Calculated properties

Y3Zn2In (P4/mmm); r²SCAN; mean atomic volume 23.9 Å3/atom
C₄₄H₂₈LiN₄ (P-1); r2SCAN+rVV10; mean atomic volume 9.7 Å3/atom
Zr4PtSi (P4/mcc); r²SCAN; mean atomic volume 19.9 Å3/atom
Sr4PaN4 (C2/m); r2SCAN+rVV10; mean atomic volume 20.2 Å3/atom
Ba₁₂N₂P₅ (C2/m); r2SCAN+rVV10; mean atomic volume 36.6 Å3/atom
C₄Cl₂F₆N₄PS₄ (C2/c); r2SCAN+rVV10; mean atomic volume 16.2 Å3/atom [experiment: volume = 17.21 Å³/atom (293 K, diffraction)]
Na4Al3Si3O12 (P-43n); r²SCAN; mean atomic volume 15.8 Å3/atom
rock-salt LaSb (Fm-3m); revTPSS; mean atomic volume 34.4 Å3/atom [experiment: volume = 34.17 Å³/atom (diffraction)]
BCaY (Cmcm); r²SCAN; mean atomic volume 25.1 Å3/atom
BrOPa (P2/m); r2SCAN+rVV10; mean atomic volume 22.2 Å3/atom
half-Heusler CoSbTi; revTPSS; mean atomic volume 16.4 Å3/atom
Sr6GeN2 (C2/m); r2SCAN+rVV10; mean atomic volume 31.1 Å3/atom
alpha-Cl₉Cs₃Sb₂ (P321); revTPSS; mean atomic volume 35.6 Å3/atom [experiment: volume = 33.68 Å³/atom (diffraction)]
La2CoGa2 (P-1); r²SCAN; mean atomic volume 23.9 Å3/atom
Li₂S₃SeV₂ (P3m1); r²SCAN; mean atomic volume 15.6 Å3/atom
Cl₈K₂NpSn (P2/m); r2SCAN+rVV10; mean atomic volume 32.1 Å3/atom